[PET-MAD-S 1.6 (machine-learned potential)] Ti6PdSn (space group Pm-3): ΔEf = -0.31 eV/atom
[DFT (PBEsol)] perovskite KZnF3, ε_biax = +3% in the (001) plane, all other strains zero (remark: without LO-TO splitting): highest phonon wavenumber at q = 0 (without LO–TO splitting) = 406 cm-1 [observed: unstrained KZnF3 (Pm-3m): highest zone-centre phonon = 408.1 cm⁻¹ (single crystal, infrared reflectivity at room temperature)]
[TPSS] PbTiO3 (space group No. 221), in the unit cell of PbWO3: calculated band gap = 1.70 eV
[r2SCAN meta-GGA] MgNi2Cu3 (space group No. 191): mean density of states in a window of roughly ±0.2 eV centred on EF = 0.487 states/eV per atom
[DFT (PBEsol)] LaRh2Cu4 (space group No. 139): electron-phonon resistivity at 300 K = 36.7 uOhm cm
[DFT (PBEsol)] La2Ga2O2Se3S (space group No. 26): average ε∞ = 8.144, long-wavelength refractive index n∞ averaged over polarisation directions = 2.854
[PET-OMAD-S (machine-learned potential)] YPd5Si (space group No. 123): G_VRH = 60.15 GPa, polycrystalline Young's modulus (Hill) = 159.3 GPa, elastic constant C11 = 220.2 GPa, elastic constant C12 = 132.1 GPa, elastic constant C13 = 104.9 GPa, elastic constant C33 = 238.2 GPa
[HSE06 hybrid DFT] Ti3Ga (space group No. 59): average volume per atom = 16.2 A^3/atom [observed: Ti3Ga (P63/mmc): volume = 16.54 Å³/atom (diffraction)]
[r2SCAN+rVV10] NiSiO3 (space group No. 148): ΔEf = -2.25 eV/atom
[MACE-MPA-0 (machine-learned potential)] Sc6Ga2O (space group Fm-3m): average volume per atom = 18.8 A^3/atom
[HSE06 hybrid DFT] Al4N3P (space group No. 156), at 9 GPa (remark: without LO-TO splitting): highest phonon wavenumber at q = 0 (without LO–TO splitting) = 833 cm-1
[r2SCAN meta-GGA] Al5As4Sb (space group I-4): ΔEf = -0.55 eV/atom
[r2SCAN meta-GGA] BaRh2GeAs (space group No. 42): mean density of states in a window of roughly ±0.4 eV centred on EF = 0.469 states/eV per atom, highest Gamma-point phonon wavenumber of the calculated cell = 262.9 cm-1
[DFT-LDA] Zr3Ge (space group No. 221): calculated band gap = 0.00 eV [observed: Zr3Ge (tP32 (Ti3P), P42/n): band gap = 0 eV (a metal, no gap)]
[DFT (PBEsol)] HfTiN2O (space group No. 107): elastic constant C33 = 269.4 GPa, elastic constant C44 = 22.30 GPa, Poisson's ratio (Voigt–Reuss–Hill average) = 0.383, polycrystalline longitudinal elastic wave velocity vl = 6.269 km s⁻¹, shear sound speed (polycrystalline) = 2.731 km s⁻¹, Debye temperature from elastic constants = 368.5 K
[HSE12s] LaLu2Cu (space group No. 99): frequency of the lowest Γ-point optical mode (negative values denote imaginary frequencies) = 60.53 cm-1
[mBEEF] Zr2Si (space group I4/mcm): average volume per atom = 19.2 A^3/atom [observed: volume = 19.39 Å³/atom (diffraction)]
[r2SCAN+D3(BJ)] ordered TiMoS2.5Te1.5 (space group No. 156), +2.25% strain along [1-100], no Poisson relaxation: frequency of the lowest Γ-point optical mode (negative values denote imaginary frequencies) = 15.10 cm-1
[DFT-LDA] Ca3GaN (space group No. 221): Poisson's ratio (Voigt–Reuss–Hill average) = 0.213, polycrystalline longitudinal elastic wave velocity vl = 5.904 km s⁻¹, shear sound speed (polycrystalline) = 3.565 km s⁻¹, Debye temperature from elastic constants = 420.2 K
[PBEsol+DMFT] HfZr2Pd (space group No. 123): largest long-lived d-shell local moment in the paramagnetic state = 0.000 μB, max. d-shell μ_inst = 0.780 μB, effective mass enhancement = 1.003
[HSE06 hybrid DFT] Al3PSb2 (space group P3m1): calculated minimum direct energy gap = 0.986 eV
[DFT (PBEsol)] ordered AgSe0.75S0.25 (space group No. 6): mean density of states in a window of roughly ±0.4 eV centred on EF = 0.394 states/eV per atom, highest Gamma-point phonon wavenumber of the calculated cell = 262.8 cm-1
[r2SCAN meta-GGA] SrNbIr2Al (space group No. 119): mean density of states in a window of roughly ±0.2 eV centred on EF = 0.912 states/eV per atom, direction-averaged ωp = 3.190 eV, free-carrier plasma energy in the ab plane = 3.251 eV, intraband plasma frequency ωp (E ∥ c) = 3.063 eV, directionally averaged resistivity–mean free path product = 16.71 10⁻¹⁶ Ω m², resistivity–mean free path product in the basal plane = 16.40 10⁻¹⁶ Ω m²
[DFT (PBEsol)] Sr2AlFeO6 (space group Fm-3m) (remark: not the ground state): average volume per atom = 10.6 A^3/atom
[r2SCAN+D3(BJ)] HOF (space group No. 19), at 1 GPa: average volume per atom = 8.7 A^3/atom
[HSE06 hybrid DFT] ordered In1.5Ga0.5Se3 (space group No. 146), in the unit cell of In3GaS6: calculated minimum direct energy gap = 1.355 eV
[DFT (PBEsol)] Ga2AlAsSb2 (space group No. 156), +2.25% strain along [0001], no Poisson relaxation (remark: without LO-TO splitting): highest phonon wavenumber at q = 0 (without LO–TO splitting) = 314 cm-1
[HSE06 hybrid DFT] orthorhombic tridymite (SiO2) (space group No. 20), +1% biaxial strain parallel to (100): calculated band gap = 7.30 eV [observed: unstrained SiO2 (quartz, P3121): band gap = 9.0 eV (approximate)]
[HSE06 hybrid DFT] Sc3Si5 (space group No. 189): frequency of the lowest Γ-point optical mode (negative values denote imaginary frequencies) = 139.9 cm-1
[HISS] Pt3Pd2Cu (space group No. 164): mean density of states in a window of roughly ±0.2 eV centred on EF = 0.822 states/eV per atom
[HSE06 hybrid DFT] CaAu4Sb (space group No. 216): calculated band gap = 0.00 eV
[r2SCAN meta-GGA] argyrodite Li6PO5Cl: average volume per atom = 10.6 A^3/atom